Simulation summary

At the r²SCAN level, Ca3AuN [Pm-3m] shows a volume per atom of 22.2 A^3/atom. As measured, it has a volume of 22.42 Å³/atom (diffraction).
At the r²SCAN level, SrGa4 [No. 139] shows a volume per atom of 20.9 A^3/atom. Measurements on it find a volume of 21.22 Å³/atom (120 K, diffraction).